{"compound": "Na3Mn2BiO6", "space_group": "C2/m", "system": "at 5 GPa", "method": "r2SCAN", "calculated lowest direct bandgap [eV]": 1.357}
{"compound": "LaLuO₃", "space_group": "R3̄c", "method": "r2SCAN", "calculated lowest direct bandgap [eV]": 4.417, "expt.": "LaLuO3 (Pnma): optical gap 5.6 eV (at an unstated temperature, on a single crystal)"}
{"compound": "Al₄InP₂Sb₃", "space_group": "Imm2", "system": "[001] axis strained uniaxially by -0.75%", "method": "revPBE0", "calculated lowest direct bandgap [eV]": 2.182}
{"compound": "Sr₃MoS₆", "space_group": "P2₁/c", "method": "HSE06", "calculated lowest direct bandgap [eV]": 0.678}
{"compound": "C₈H₆BrN₃O₂", "space_group": "P1̄", "method": "HSE06+D3(BJ)", "calculated lowest direct bandgap [eV]": 4.008}
{"compound": "CaMg₃Ge₈O₂₀", "space_group": "Pm", "method": "r2SCAN", "calculated lowest direct bandgap [eV]": 3.565}
{"compound": "Hf3PtSe8", "space_group": "P1", "system": "-2% biaxial strain in the (001) plane", "method": "HSE06+D3", "calculated lowest direct bandgap [eV]": 1.070, "E_strained − E_unstrained [meV/atom]": 4.458, "mean biaxial stress (tension positive) [GPa]": -1.467}
{"compound": "SrCF", "space_group": "C2/m", "system": "-4.5% biaxial strain in the (001) plane, other dimensions held", "method": "HSEsol", "calculated lowest direct bandgap [eV]": 4.991}
{"compound": "NaF₅", "space_group": "I4₁/amd", "method": "PBEsol", "calculated lowest direct bandgap [eV]": 1.102}
{"compound": "Ga₄Al₃Sb₂As₅", "space_group": "Imm2", "method": "PBE0", "calculated lowest direct bandgap [eV]": 1.778}
{"compound": "VOCl₃", "space_group": "Aem2", "method": "HSE06+D3(BJ)", "calculated lowest direct bandgap [eV]": 3.919}
{"compound": "Cs₄KCuO₂Te", "space_group": "P4/mmm", "system": "with the lattice vectors of Cs₄KCuO₂Se", "method": "PBEsol", "calculated lowest direct bandgap [eV]": 0.859}
{"compound": "BiSCl", "space_group": "P3m1", "method": "HSEsol", "calculated lowest direct bandgap [eV]": 2.278, "expt.": "BiSCl (Pnma): band gap 1.89 eV (experimental value quoted from Springer Materials)"}
{"compound": "CsAcTe₂", "space_group": "P6₃/mmc", "method": "HSEsol", "calculated lowest direct bandgap [eV]": 2.794}
{"compound": "C10H6Cl2N2S2", "space_group": "P-1", "system": "at 1 GPa", "method": "HSE06+D3(BJ)", "calculated lowest direct bandgap [eV]": 3.202, "hole effective mass (harmonic mean over directions) [m_e]": 4.230}
{"compound": "Sr₈SnPbO₁₂", "space_group": "R3̄", "system": "[112̄0] axis strained uniaxially by +2%", "method": "DD-r2SCANH", "calculated lowest direct bandgap [eV]": 4.834, "optical transition energy (median) [eV]": 11.00}